Computed values

With AM05, we obtain for cubic BaCa3Pd in Pm-3m (remark: doubtful) a density of states N(E) averaged over approximately E_F ± 0.2 eV of 0.736 states/eV per atom.
With PBEsol, we obtain for tetragonal Be2CuGaS4 in I-42m a single-crystal elastic constant C13 of 72.28 GPa, a single-crystal elastic constant C33 of 140.9 GPa, a single-crystal elastic constant C44 of 65.95 GPa, a Hill-averaged Poisson ratio of 0.274, a polycrystalline longitudinal elastic wave velocity v_l of 6.657 km s⁻¹ and a transverse elastic wave velocity in the polycrystal of 3.712 km s⁻¹.
With r2SCAN, we obtain for monoclinic Y2Sc2Se3S in Pm a lowest Γ-point phonon frequency excluding acoustic modes (imaginary reported as negative) of 99.82 cm-1.
With r2SCAN, we obtain for rhombohedral InGaAl2N4 in R3m a formation enthalpy of -0.90 eV per atom.
Calculations on rhombohedral Ba2SrLa4O9 in R3 with MACE-MPA-0 (machine-learned potential) yield a formation enthalpy of -3.21 eV per atom.
Calculations on trigonal NbW3MoC5 in P3m1 with WC yield a density of states N(E) averaged over approximately E_F ± 0.2 eV of 0.278 states/eV per atom.
With optPBE-vdW, we obtain for cubic Mn2PtSn in F-43m (remark: not the ground state) a density of states N(E) averaged over approximately E_F ± 0.2 eV of 1.608 states/eV per atom, a mean Fermi velocity ⟨v_F⟩ of 1.981 10⁵ m/s, a DOS spin polarization near E_F of -69.47 % and a largest single-site spin moment (m_max) of 3.437 μB.
With PET-OMat-S (machine-learned potential), we obtain for VZn5 in Cmmm a formation enthalpy of 0.00 eV per atom.
With HSE06+BSE, we obtain for calcite LuBO3 in R-3c (remark: doubtful) a binding energy of the first direct exciton of 1.233 eV, a lowest dipole-allowed exciton energy of 6.146 eV and a refractive index at λ = 589 nm from the Bethe–Salpeter equation of 1.882.
With r2SCAN, we obtain for Rh3AsP in I212121 (+1.6% biaxial strain in the (100) plane) a density of states N(E) averaged over approximately E_F ± 0.2 eV of 0.474 states/eV per atom, an energy relative to the unstrained structure of 7.209 meV/atom and a mean biaxial stress (tension positive) of 4.830 GPa.
When SrCd (Pm-3m) is measured, the volume is 32.07 Å³/atom (diffraction). Calculations on CsCl-type SrCd with PBEsol yield a volume per atom of 31.4 Å3/atom.
With r2SCAN, we obtain for wolframite-type MgWO4 in P2/c a minimum first-shell coordination distance d_min of Mg of 2.054 angstrom and a maximum first-shell Mg–neighbour separation r_max of 2.158 angstrom.
Calculations on monoclinic PbMg4Te2SSe2 in Cm with HSE06 yield a calculated VBM–CBM gap of 2.03 eV.
In the lab, MgIn2S4 (spinel, Fd-3m) shows a density of 4.132 g/cm³ (X-ray density). Calculations on tetragonal MgIn2S4 in P-42m with r2SCAN yield an a of 5.573 angstrom, a unit cell dimension c of 5.707 angstrom, a ρ of 3.581 g/cm3, an average nearest-neighbour interatomic distance of 2.462 angstrom and a mean In–neighbor distance (4 nearest neighbors) of 2.479 angstrom.
Calculations on tetragonal Sc2HfInC in P4/mmm (under uniaxial strain of +0.5% in the [110] direction) with r2SCAN yield a volume per atom of 18.5 Å3/atom.
In experiments on BeO (P63mc), the Debye temperature is 1173 K (approximate). In experiments on BeO (wurtzite, P63mc), the transverse speed of sound is 7.279 km/s (298 K, Hill average of single-crystal elastic constants, ultrasonic pulse). Calculations on zinc blende BeO with PBEsol yield a transverse elastic wave velocity in the polycrystal of 7.130 km s⁻¹ and a Θ_D (elastic) of 1234 K.